Calculated properties

Calculations on tetragonal Mn₃Fe₃Ni₄ (space group P4/mmm) with DFT (PBEsol) (remark: doubtful) yield a cell volume per atom of 10.5 Å³ per atom.

Calculations on tetragonal BeHg₂PbS₄ (space group P4̄2m) with optB86b-vdW yield a cell volume per atom of 24.3 Å³ per atom.

Calculations on Sc2MoMn (space group P4mm) with PET-OMat-S (machine-learned potential) yield a cell volume per atom of 18.2 Å³ per atom.

Calculations on BaHfAs2 (space group P63/mmc) with DFT (PBEsol) yield a cell volume per atom of 25.3 Å³ per atom.

Calculations on tetragonal Al₄NPAs₂ (space group I4̄2m) with HSE06 hybrid DFT yield a cell volume per atom of 18.3 Å³ per atom.

With BEEF-vdW, we obtain for rhombohedral LaY₂Ga₆ (space group R3̄m) a cell volume per atom of 22.3 Å³ per atom.

Calculations on tetragonal Tl₂TaSBr₅ (space group I4mm) with DFT (PBEsol) yield a cell volume per atom of 29.1 Å³ per atom.

With DFT (PBEsol), we obtain for cubic K₃MoSe₄ (space group I4̄3m) a cell volume per atom of 30.6 Å³ per atom.

With HSE06 hybrid DFT, we obtain for monoclinic SrLiBiTe₃ (space group P2₁/m) a cell volume per atom of 32.9 Å³ per atom.

Calculations on L12 Ni₃Fe (space group Pm3̄m) with r2SCAN meta-GGA yield a cell volume per atom of 10.8 Å³ per atom. In experiments on it, the volume is 11.14 Å³/atom (diffraction).

Calculations on monoclinic ScBi₂Se₄Cl (space group C2/m) with DFT (PBEsol) yield a cell volume per atom of 24.9 Å³ per atom.

Calculations on orthorhombic Ag₄Al₃ (space group Immm) with EAM (force field) (remark: doubtful: it relaxed to a cell whose proportions differ from the given one's by over 8%) yield a cell volume per atom of 16.7 Å³ per atom.

Calculations on cubic platinum(IV) selenide (space group Pa3̄) with rMS-RPBEl yield a cell volume per atom of 19.5 Å³ per atom. In experiments on PtSe2 (P-3m1), the volume is 20.18 Å³/atom (diffraction).

With PET-OMAD-S (machine-learned potential), we obtain for WMoGe2Si2 (space group Amm2) a cell volume per atom of 14.1 Å³ per atom.

With vdW-DF-C09, we obtain for rhombohedral CsRbTc₂F₁₂ (space group R3̄m) a cell volume per atom of 16.3 Å³ per atom.

With r2SCAN+D3(BJ)-ATM, we obtain for tetragonal Cu₈Al (space group I4/mmm) a cell volume per atom of 11.6 Å³ per atom.